Simulation summary

According to optB88-vdW, InB5N6 (P-6m2) (remark: doubtful: it includes the strain energy of another functional's geometry) has a heat of formation of 0.17 eV atom⁻¹. According to HSE06@PBE, Al3GaP4 (P-43m) has a theoretical minimum direct band gap of 2.314 eV. According to PBE+U, Bi2MnO2F5 (P-1) has a unit-cell parameter a of 5.774 Å, a unit cell dimension b of 7.217 Å and a c-axis lattice parameter of 7.768 Å. At the PBEsol level, MnB2 (P6/mmm) (on the lattice of TiB2) shows a net spin moment of 0.73 μ_B/atom. When unstrained MnB2 (AlB2 type, P6/mmm) is measured, the saturation moment per atom is 0.0833 μB (bulk magnetic measurements). According to r²SCAN, Ba3ZrTi2O9 (Cmm2) (+1.6% (100) biaxial strain, out-of-plane dimension fixed) (remark: doubtful) has a direction-averaged hole mass mh (harmonic mean) of 1.311 m_0. According to PBEsol, YInN2 (R-3m) has a stiffness matrix element C33 of 300.6 GPa, a stiffness matrix element C44 of 69.60 GPa, an isotropic Poisson ratio (VRH) of 0.286, a polycrystalline longitudinal sound velocity of 6.317 km s⁻¹, a polycrystalline shear wave velocity of 3.460 km s⁻¹ and an elastic-constant Debye temperature TD of 483.8 K. At the LDA level, chromium(II,III) fluoride (Cr2F5) (C2/c) (ferromagnetic configuration) (remark: doubtful: it includes the strain energy of another functional's geometry) shows a heat of formation of -2.55 eV atom⁻¹. At the PBE level, Li2AuCuCd4 (R3m) (same cell size and shape as Li2AuAgCd4) shows a N(E) within ~0.2 eV of EF of 0.303 states/eV per atom. At the PBEsol level, ordered Hf0.5Zr0.5O2 (Pc) (P = 2.5 GPa) shows an electron effective mass m* of 1.29 m_0. At the r²SCAN level, an ultrathin sheet of MoSSe (under an in-plane biaxial strain of +6%) (remark: doubtful) shows an E_vac − E_CBM of 4.88 eV. At the PBE+U level, Li2Mn5Si4O14 (P1) shows a theoretical Eg sampled on the k-grid (possibly larger than the full-zone gap, set to 0 when less than 0.1 eV) of 2.65 eV. At the LDA level, orthorhombic lithium copper vanadate ((010) plane strained biaxially by -3%) (remark: doubtful: the cell isn't fully relaxed) shows a theoretical electronic band gap of 0.00 eV. In the lab, LiCuVO4 (Imma) shows an optical gap of 2.15 eV (single crystal, along b, ellipsometry on cooling).